With PBEsol+D3, we obtain for the (110) surface of zinc-blende ZnS (F-43m) (9.6 Å film) an ionization energy of 6.14 eV. When it is measured, the ionisation energy is 7.5 eV ((110) face, photoemission). With HSE06@PBE, we obtain for the (11-20) surface of SiGe (P3m1) (4.0 Å film, hydrogen-capped) an ionization energy of 5.44 eV. With PBE+D3(BJ), we obtain for a sheet of Sb4SSe2Te3 (remark: doubtful) an ionization energy of 4.86 eV. With DFT-LDA, we obtain for a two-dimensional crystal of stannous oxide (#62) (1 layer) an ionization energy of 5.64 eV. As measured, SnO (P4/nmm) has an ionisation energy of 4.65 eV (film, p-type, measured in air, photoelectron spectroscopy in air). Calculations on the (110) surface of BSb (F-43m) (9.3 Å film) with RPBE yield an ionization energy of 4.68 eV. Calculations on InAlPAs(11-20) surface (#160) (8.2 Å film) with PBE+D3(BJ) yield an ionization energy of 5.32 eV. With PBE0+D3(BJ), we obtain for GeSiO4(010) surface (#14) (6.6 Å film) an ionization energy of 10.16 eV. With DFT-LDA, we obtain for Ga2Al3As5(11-20) surface (#8) (6.0 Å film) an ionization energy of 5.36 eV.